Within optB86b-vdW, olivine-type LiNiPO4 is found to have an atomic volume of 9.8 Å³ per atom. Experiment gives LiNiPO4 (Pnma) a volume of 9.81 Å³/atom (diffraction). Within revPBE, LaB4 (space group P4/mbm) is found to have an atomic volume of 11.3 Å³ per atom. In the lab, it shows a volume of 11.21 Å³/atom (diffraction). Within DFT (PBEsol), MnNi (space group P4/mmm) is found to have an atomic volume of 11.1 Å³ per atom. In the lab, MnNi (P4/mmm) shows a volume of 11.89 Å³/atom (diffraction). A15 Zr3Au was studied in B3LYP, where its atomic volume equals 21.5 Å³ per atom. Measurements on it find a volume of 20.64 Å³/atom (diffraction). Within r²SCAN+rVV10, at 300 K with vibrations, NaCl-type YbTe is found to have an atomic volume of 30.6 Å³ per atom. As measured, it has a volume of 32.25 Å³/atom (diffraction). MnPSe3 (space group R-3) was studied in r2SCAN meta-GGA, where its atomic volume equals 24.7 Å³ per atom. CuFeSe2 (space group P-42m) was studied in r2SCAN meta-GGA, where its atomic volume equals 21.5 Å³ per atom. As measured, CuFeSe2 (P-42c) has a volume of 21.12 Å³/atom (diffraction). Within revPBE+D3, CdI2-type VCl2 is found to have an atomic volume of 19.8 Å³ per atom. KYbSiS4 (space group P21) was studied in vdW-DF3-opt2, where its atomic volume equals 23.7 Å³ per atom. In the lab, it shows a volume of 24.10 Å³/atom (298 K, diffraction). Within B3LYP, CuSO4 (space group Pnma) is found to have an atomic volume of 12.0 Å³ per atom. When it is measured, the volume is 11.27 Å³/atom (100 K, diffraction). Within r²SCAN0, NiB (space group Cmcm) is found to have an atomic volume of 7.7 Å³ per atom. Experiment gives it a volume of 8.02 Å³/atom (diffraction). m-Li2ZrO3 was studied in MACE-MPA-0 (a learned potential that was trained on PBE), at its own relaxed structure and not DFT's, where its atomic volume equals 10.5 Å³ per atom.